Q: What does HSE give for Ba4 Cl1 I4 N1 in I222?
A: The computed least direct gap is 2.84 eV.

Task: estimate the HSE result for Na3YBr6 in P21/c.
Answer: computed least direct gap 5.54 eV

Q: What does HSE give for B1 S3 Tm1 in P63/m (remark: 4f levels left out)?
A: The computed least direct gap is 2.98 eV.

Q: What does r2SCAN+U give for Al1 Cl5 Co1 in C2/c?
A: The computed least direct gap is 3.02 eV.

Task: estimate the r²SCAN result for K2 O4 Sr1 in Ibam.
Answer: computed least direct gap 3.34 eV

Task: estimate the HSE result for Bi1 Co2 O6 Rb1 in C2/m.
Answer: computed least direct gap 3.62 eV

Q: What does HSE give for Cs1 Cu1 La2 Se6 in C2/m?
A: The computed least direct gap is 0.89 eV.

Q: What does HSE06+D3 give for LiCuO2 in R-3m?
A: The computed least direct gap is 2.82 eV and the density is 5.22 g/cm³.

Q: What does r²SCAN give for Mn1 Ni1 Se2 in Pmma?
A: The computed least direct gap is 0.65 eV.

Q: What does HSE give for RbAgSe in P4/nmm?
A: The computed least direct gap is 1.46 eV.

Q: What does r2SCAN+rVV10 give for CsEuBr3 in Pnma?
A: The computed least direct gap is 1.34 eV.
In experiments on CsEuBr3 (Pnma), the optical gap is 2.9 eV (powder, diffuse reflectance).

Task: estimate the r2SCAN+U result for Cs4 F11 Fe2 K3 in I4/mmm.
Answer: computed least direct gap 3.02 eV